Computed values

## trigonal tin(IV) selenide [#164], in the unit cell of PtSe2
LDA results
lowest zone-center optical phonon frequency (negative if imaginary): 192.3 cm^-1

## hexagonal TiWS2Te2 [#187]
rVV10 results
lowest zone-center optical phonon frequency (negative if imaginary): 20.46 cm^-1

## orthorhombic ordered Si0.5Ge0.5 [#51]
LDA results
lowest zone-center optical phonon frequency (negative if imaginary): 101.1 cm^-1

## cubic ordered Ge0.125Si0.875 [#215]
PBEsol results
lowest zone-center optical phonon frequency (negative if imaginary): 110.3 cm^-1

## rhombohedral LN [#161], -0.5% [11-20] uniaxial strain
PBE results
lowest zone-center optical phonon frequency (negative if imaginary): 143.3 cm^-1

## trigonal ordered Si0.125Ge0.875 [#156], -3% [0001] uniaxial strain
LDA results
lowest zone-center optical phonon frequency (negative if imaginary): 46.88 cm^-1

## Au3NbSe4 [P-43m]
PBE+D3(BJ)-ATM results
lowest zone-center optical phonon frequency (negative if imaginary): 28.42 cm^-1

## trigonal PbGe7 (lead germanide) [#156]
PET-OMAD-S (machine-learned potential) results
lowest zone-center optical phonon frequency (negative if imaginary): 24.89 cm^-1

## La3PbN [Pm-3m], at 1 GPa
PBE+D3 results
lowest zone-center optical phonon frequency (negative if imaginary): 77.13 cm^-1

## tetragonal intermetallic Ti2CoCu [#123]
PBE results
lowest zone-center optical phonon frequency (negative if imaginary): 105.2 cm^-1

## cubic intermetallic SrCo2 [#227], in the unit cell of SrRh2
PBEsol results
lowest zone-center optical phonon frequency (negative if imaginary): -74.79 cm^-1

## HfGeO4 [P21/c]
PBE results
lowest zone-center optical phonon frequency (negative if imaginary): 65.08 cm^-1
mean high-frequency relative permittivity: 4.758
direction-averaged n(0): 2.181

## cubic ordered CuI0.25Cl0.75 [#215], -2% biaxial strain parallel to (111)
GFN1-xTB (tight binding) results
lowest zone-center optical phonon frequency (negative if imaginary): 58.56 cm^-1

## tetragonal ordered Ge0.25Si0.75 [#115]
r²SCAN results
lowest zone-center optical phonon frequency (negative if imaginary): 132.9 cm^-1

## trigonal NaSbTe2 [#156]
PET-OMat-S (machine-learned potential) results
lowest zone-center optical phonon frequency (negative if imaginary): 39.69 cm^-1

## cubic intermetallic LiRhPdBi [#216]
PET-OMAD-S (machine-learned potential) results
lowest zone-center optical phonon frequency (negative if imaginary): 110.5 cm^-1

## HfVO4 [P21212]
PET-OMat-S (machine-learned potential) results
lowest zone-center optical phonon frequency (negative if imaginary): -419.2 cm^-1

## wurtzite cadmium sulphide
PBE results
lowest zone-center optical phonon frequency (negative if imaginary): 43.43 cm^-1

## trigonal Ge7C [#156]
PET-MAD-S 1.6 (machine-learned potential) results
lowest zone-center optical phonon frequency (negative if imaginary): 33.72 cm^-1

## tetragonal ordered Sc0.5Al0.5N [#123], +1.6% biaxial strain parallel to (110)
r²SCAN results
lowest zone-center optical phonon frequency (negative if imaginary): -86.86 cm^-1

## trigonal ordered Na1.5Li1.5P [#156]
PET-MAD-S 1.6 (machine-learned potential) results
lowest zone-center optical phonon frequency (negative if imaginary): 73.97 cm^-1

## rutile GeO2 [P42/mnm], +0.75% uniaxial strain along [001]
PBEsol results
lowest zone-center optical phonon frequency (negative if imaginary): 153.4 cm^-1
mean high-frequency relative permittivity: 4.443
direction-averaged n(0): 2.108
measured: unstrained GeO2 (P42/mnm): electronic permittivity 4.1 (in the basal plane); unstrained GeO2 (tetragonal, rutile, P42/mnm): refractive index 2.05

## trigonal Hg3S2Se [#157]
Stillinger-Weber (force field) results
lowest zone-center optical phonon frequency (negative if imaginary): 51.37 cm^-1

## trigonal Ti2HfCN2 [#164]
PET-OMat-S (machine-learned potential) results
lowest zone-center optical phonon frequency (negative if imaginary): 123.3 cm^-1